Computed values

Task: estimate the LDA result for HgGaSSe (P$\bar{6}$m2) (remark: doubtful: it includes the strain energy of another functional's geometry).
Answer: ΔH$_{f}$ -0.2 eV/atom

Q: What does CHGNet 0.3.0 (machine-learned potential) give for HfZr2N3 (P-3m1) (+1.5% uniaxial strain along [0001])?
A: The E(ε) − E(0) is 1.023 meV/atom and the uniaxial stress σ (positive in tension) is 1.730 GPa.

Q: What does HSE06@PBE give for potassium hexabromostannate (P4/mnc)?
A: The computed energy band gap is 2.6 eV.

Task: estimate the PET-OMAD-S (machine-learned potential) result for MgLi (Pm-3m) (on the lattice of MgAg).
Answer: Voigt–Reuss–Hill shear modulus 20.86 GPa, E$_{Hill}$ 52.82 GPa, second-order elastic constant C$_{11}$ 50.86 GPa, second-order elastic constant C$_{12}$ 31.09 GPa, second-order elastic constant C$_{44}$ 34.20 GPa and ν (Hill average) 0.266

Task: estimate the PBE result for Ba$_{3}$Ti$_{2}$SnO$_{9}$ (Pmm2).
Answer: lattice constant a 4.076 Å, b lattice parameter 12.16 Å, cell length c 4.200 Å, volumetric mass density 6.145 g/cm3 and ⟨d$_{NN}$⟩ 2.134 Å

Q: What does r2SCAN give for RuCuAl$_{2}$ (Cmme) (+1.2% axial strain in the [100] direction)?
A: The near-Fermi-level density of states (DOS, window half-width ≈ 0.2 eV) is 0.477 states/eV per atom, the E(ε) − E(0) is 1.948 meV/atom and the uniaxial stress σ (positive in tension) is 3.745 GPa.

Task: estimate the bond-order (force field) result for zinc-blende gallium arsenide (F$\bar{4}$3m) (+3% (001) biaxial strain).
Answer: lowest zone-centre optic mode frequency (negative when imaginary) 292.6 cm⁻¹

Task: estimate the LDA result for In$_{2}$GaPAs$_{2}$ (I$\bar{4}$m2).
Answer: bulk modulus B$_{0}$ 65 GPa

Q: What does PBEsol give for ZrHfMo$_{4}$N$_{6}$ (P$\bar{3}$m1)?
A: The ΔH$_{f}$ is -0.9 eV/atom.

Task: estimate the PBE+D2 result for scandium aluminate (R3) (R3 configuration, 50% heteroatomic pairs) (remark: doubtful: it includes the strain energy of another functional's geometry).
Answer: total-energy difference E − E(ordered R3c) 38.96 meV/atom

Q: What does PBE give for ordered Sn$_{0.75}$Si$_{0.25}$O$_{2}$ (P2) (+1% axial strain in the [100] direction) (remark: doubtful)?
A: The directional harmonic mean hole mass ⟨1/m$_{h}$*⟩⁻¹ is 2.226 m0.

Q: What does EAM (force field) give for Ti$_{2}$CoAl$_{3}$ (Pmm2)?
A: The cell volume per atom is 16 A^3/atom.

Q: What does MACE-MPA-0 (machine-learned potential) give for La$_{3}$TaO$_{7}$ (C222$_{1}$)?
A: The cell volume per atom is 15 A^3/atom.

Q: What does PBE give for FeCoF$_{4}$ (Cmmm)?
A: The cell volume per atom is 12 A^3/atom.

Q: What does SCAN give for Hf$_{2}$Zr$_{2}$C$_{3}$N (R3m) (uniaxially strained by +3% along [0001], zero transverse strain)?
A: The near-Fermi-level density of states (DOS, window half-width ≈ 0.2 eV) is 0.159 states/eV per atom.

Q: What does PBE give for Mg$_{2}$CdCu$_{3}$O$_{6}$ (R32)?
A: The near-Fermi-level density of states (DOS, window half-width ≈ 0.4 eV) is 0.443 states/eV per atom.

Task: estimate the PBEsol result for NbWIr$_{2}$O$_{8}$ (Pm).
Answer: computed energy band gap 0.0 eV

Task: estimate the PBE result for ordered Hf$_{0.125}$Ti$_{0.875}$Si (Pm).
Answer: near-Fermi-level density of states (DOS, window half-width ≈ 0.4 eV) 0.404 states/eV per atom

Q: What does PBE give for a two-dimensional crystal of MoSeTe?
A: The vacuum work function is 4.6 eV.

Q: What does PET-OMat-S+D3(BJ) (machine-learned potential) give for tungsten disulfide (P6$_{3}$/mmc) (+2.4% (0001) biaxial strain)?
A: The cell volume per atom is 18 A^3/atom.
As measured, unstrained WS2 (P63/mmc) has a volume of 17.68 Å³/atom (diffraction).

Task: estimate the r2SCAN result for Cs2AgNiF6 (R-3m).
Answer: magnetization M 0.1 Bohr magnetons per atom

Q: What does LDA (VWN) give for RuCoPtAg (Pmmm)?
A: The magnetization M is 0.7 Bohr magnetons per atom.

Task: estimate the MACE-MPA-0 (machine-learned potential) result for Cs2SnCdBr3Cl3 (Pmmm).
Answer: ΔH$_{f}$ -1.5 eV/atom

Q: What does GFN1-xTB (tight binding) give for InGa$_{2}$P$_{3}$ (Imm2) (-2% (001) biaxial strain)?
A: The E(ε) − E(0) is 6.209 meV/atom and the half-trace of the in-plane stress tensor (compression negative) is -2.175 GPa.